Computed values

Compound  Symmetry  System  Theory  Result  measured
MoTl2Se4  #62  -  r2SCAN+rVV10  crystal density 6.50 g/cm^3; decomposition energy (negative if stable) 91 meV atom⁻¹; E_coh 3.52 eV/atom  -
RhLi2F7  #15  -  r²SCAN  crystal density 3.17 g/cm^3; E_coh 3.69 eV/atom  -
Ni12Co8Hf3B6  #225  -  r²SCAN  crystal density 10.00 g/cm^3; decomposition energy (negative if stable) 52 meV atom⁻¹; E_coh 5.52 eV/atom; electronic density of states at the Fermi level N(EF) 0.58 per eV per atom  -
La2NiO4  I4/mmm  transition: Néel  r2SCAN linear response, mean field  mean-field Néel temperature T_N from linear-response theory 595 K  -
CdBiO2I  #11  -  r2SCAN+rVV10  crystal density 7.30 g/cm^3; decomposition energy (negative if stable) -4 meV atom⁻¹; E_coh 3.40 eV/atom  -
Eu2PO3N  Cmc21  -  r2SCAN+rVV10  crystal density 6.54 g/cm^3; decomposition energy (negative if stable) 98 meV atom⁻¹; E_coh 5.65 eV/atom  -
fluorite-type CoF2  -  -  spin-polarised G₀W₀@HSE06 (with PBE+U's spin-orbit coupling added)  conduction band edge spin splitting (HSE06+G0W0 with SOC) 0.00 eV; Eg (HSE06+G0W0+SOC) 7.33 eV; separation between the CBM and the lowest empty d state in spin-orbit-corrected one-shot GW starting from HSE06 1.22 eV  -
LiLuCdWO6  R3  -  r²SCAN  formation enthalpy -2.5 eV/atom  -
spinel Fe2ZnO4  -  -  GGA-PBE  atomic volume 11 Å^3/atom  volume = 10.74 Å³/atom (diffraction)
KAl(CO3)2  R-3c  -  r²SCAN  magnetic moment 0.0 μ_B/atom  -
CrAsO5  #9  -  a learned potential, which relaxed it where DFT didn't  volume of the structure optimised with an ML potential alone 13.74 Å^3/atom; formation energy (MLIP relaxation, no DFT) -1.537 eV/atom; energy relative to competing phases after MLIP-only relaxation 38 meV atom⁻¹  -
NaRh2As2  I4/mmm  -  r²SCAN  calculated energy gap 0.0 eV  -